Computed values

According to r²SCAN, tungsten digermanide (WGe2) [I4/mmm] has a ρ of 12.10 g cm⁻³, a formation energy with respect to competing phases of 127 meV per atom, an atomisation energy per atom of 5.12 eV per atom and a total density of states (TDOS) at EF of 0.19 per eV per atom. Experiment gives it a density of 12.1 g/cm³ (MoSi2 type, X-ray density, Ge-rich limit of homogeneity range, X-ray powder diffraction).
According to r²SCAN, Ru3SnC [Pm-3m] has a ρ of 10.71 g cm⁻³, an atomisation energy per atom of 5.88 eV per atom and a total density of states (TDOS) at EF of 0.26 per eV per atom.
According to r²SCAN+rVV10, the (01-15) surface of MgZr2 [R-3m] has an E_surf of 1.53 J/m2.
According to r²SCAN+U, copper(II) orthophosphate (Cu3(PO4)2) [P-1] (remark: without scattering by spins) has a κL along a at 300 K (BTE, r2SCAN+U) of 6.07 W m⁻¹ K⁻¹, a b-axis κL at 300 K from the phonon BTE with r2SCAN+U of 3.76 W m⁻¹ K⁻¹, a phonon thermal conductivity in the c direction at 300 K from the BTE with r2SCAN+U force constants of 5.63 W m⁻¹ K⁻¹, a phonon thermal conductivity κph in the direction where it is highest, from the Boltzmann equation with r2SCAN+U at 300 K of 6.79 W m⁻¹ K⁻¹ and a directionally averaged isotopically pure lattice thermal conductivity κ_lat at 300 K from the Boltzmann transport equation with r²SCAN+U of 5.10 W m⁻¹ K⁻¹.
At the r²SCAN level, the (0001) surface of CaSnTeO6 [P312] shows an ionization potential of 5.63 eV.
At the HSE06 level, NaLa6OsI12 [R-3] shows a computed E_gap of 1.16 eV.
According to r²SCAN, the (11-20) facet of Zn3GaAlO6 [R3m] has an E_surf of 1.17 J/m2.
According to r²SCAN, with independent particles, Pr2Ni3Rh [R-3m] has a film extinction coefficient at 193 nm of 1.99, an optical constant n of the film at a wavelength of 193 nm of 0.96 and a film thickness required to reach an optical density of 3 at 193 nm of 57 nm.
At the Slack's formula on r²SCAN's elastic constants level, wurtzite-kesterite Ag2ZnSiS4 shows a phonon thermal conductivity at T = 300 K (Slack model) of 0.858 W m⁻¹ K⁻¹.
According to r²SCAN+rVV10, NbSbO5 [C2/c] has a ρ of 5.75 g cm⁻³, a formation energy with respect to competing phases of 28 meV per atom and an atomisation energy per atom of 5.61 eV per atom.
At the r²SCAN level, Na3Cu2GaO6 [C2/m] shows a heat of formation of -1.40 eV per atom.
According to r²SCANh, lead borophosphate (PbBPO5) [P3121] has a heat of formation of -2.30 eV per atom.
According to r²SCAN+DMFT at 600 K, Bi2FeO6 [P42/mnm] has a change in resistivity ρ on lowering the assumed scattering rate from Γ to Γ/10 of 45 %, an electronic contribution to the thermal conductivity of the paramagnetic phase at 600 K (DMFT) of 5.7 W m⁻¹ K⁻¹ and a thermoelectric power factor S²σ of the paramagnetic phase at 600 K from DMFT of 0.1 μW/(cm K²).
According to r²SCAN, Zr6Co2N [P21/c] has a heat of formation of -0.57 eV per atom.
At the r²SCAN+rVV10 level, SbTe2 [P-3m1] shows a ρ of 6.60 g cm⁻³, a formation energy with respect to competing phases of 68 meV per atom, an atomisation energy per atom of 2.62 eV per atom and a total density of states (TDOS) at EF of 0.68 per eV per atom.
At the r²SCAN level, Mg3UN4 [Cmmm] shows a shear modulus of 85 GPa and a Young's modulus of elasticity of 215 GPa.
According to r²SCAN0, Y4Zr3O12 [P-1] (remark: without LO-TO splitting) has a highest phonon wavenumber at q = 0 (without LO–TO splitting) of 743 cm-1.
At the AMSET without the carriers' screening of phonons (r²SCAN's bands fitted to HSE06's, with spin-orbit coupling) level, kesterite CZGeS shows a ratio of POP to total scattering rate for holes in the pristine crystal at T = 600 K of 93 %, a best-to-worst-axis S²σ ratio at 600 K from AMSET, at the hole concentration that maximises the best-axis S²σ of 1.0, an AMSET best-axis power factor S²σ at optimal hole doping at 600 K of 31.3 μW/(cm K²), a σ (p = 10¹⁹ cm⁻³, 600 K, AMSET) of 27 S/cm and an AMSET-calculated mobility at 600 K for a hole concentration of 10¹⁹ cm⁻³ of 17 cm2/V·s.
According to HSE06, defect chalcopyrite zinc indium selenide has a computed E_gap of 1.94 eV. As measured, it has a band gap of 1.82 eV.
According to HSE06 with spin-orbit coupling, CaGeO3 [Pbca] has a computed E_gap of 5.10 eV.
According to r²SCAN, from the optical spectrum, fct iron platinum has a plasma frequency of the conduction electrons of 6.93 eV.
According to Meep, on r²SCAN+U with the gap of HSE06, Ca2Mn3O8 [C2/m] (gap: HSE06, wavelength: 331, period: 100, width: 30, height: 150) has a wire-grid polarisation extinction ratio for 331 nm light of 1.6 dB and a wire-grid transmittance T at λ = 331 nm of 94 %.
At the HSEsol level, CaZnF4 [I41/a] shows a net spin moment of 0.00 μ_B/atom.
At the r²SCAN+rVV10 level, AgCuGa2Te2Se2 [C2] shows a net spin moment of 0.00 μ_B/atom.
According to r²SCAN, the (111) facet of Na2Pt4Sb3 [Cmce] has an E_vac − EF of 3.57 eV.
At the r²SCAN level, Ba6ThO8 [Fm-3m] shows a bulk modulus B0 of 72 GPa.
According to r²SCAN, the (001) facet of LaB2C2 [P4/mbm] has an E_vac − EF of 2.52 eV.
According to Boltzmann equation in r²SCAN+U, with La's mass set to 209, LaBiMn4O12 [P-31m] (temperature: 300, mass of: La, mass: 209.0) (remark: without scattering by spins) has a Tr(κph)/3 at T = 300 K from the phonon Boltzmann equation at the r2SCAN+U level, with one atomic species assigned a different mass of 7.60 W m⁻¹ K⁻¹, a κL along the highest-κL direction with one element's mass modified (BTE, r²SCAN+U, 300 K) of 9.16 W m⁻¹ K⁻¹, a r2SCAN+U BTE phonon thermal conductivity κph in the direction of poorest heat conduction at 300 K, with one element's atomic mass changed of 4.49 W m⁻¹ K⁻¹, a lattice thermal conductivity anisotropy ratio κ_max/κ_min at 300 K (BTE, r2SCAN+U, one element's mass changed) of 2.04, a mean lattice thermal conductivity κl at 300 K with all elements monoisotopic and one assigned a different mass (Boltzmann transport, r2SCAN with a Hubbard U) of 7.61 W m⁻¹ K⁻¹ and a lattice thermal conductivity along the a axis at 300 K from the Boltzmann transport equation using r²SCAN+U, with the mass of one element altered of 9.16 W m⁻¹ K⁻¹.
According to r²SCAN, harmonic, Zr4FeN2 [Cmcm] has an ω_max (r2SCAN) of 490 cm-1, a min. cell-doubling phonon freq. (r2SCAN, imaginary as negative) of 50 cm-1, an ω_upper/ω_lower of the lowest phonon gap (r2SCAN, 1 if none) of 1.56 and a CV per unit volume at 298 K (r²SCAN, harmonic) of 2.36 MJ/(m³·K).
At the r²SCAN+rVV10 level, YNiGa [Pnma] shows a shear modulus of 32 GPa and a Young's modulus of elasticity of 86 GPa.
According to r²SCAN with independent particles and HSE06's gap, where absorption reaches 1 per μm, hexagonal YGaO3 [P63cm] (remark: by direct transitions alone, 0.24 eV above the indirect gap) has an absorption onset (α = 1 μm⁻¹) of 4.98 eV.
At the AMSET (on r²SCAN's bands) level, yttrium monoaluminate perovskite shows a μn (photodiode) of 13.3 cm2/V·s and a μp in the photodiode of 8.5 cm2/V·s.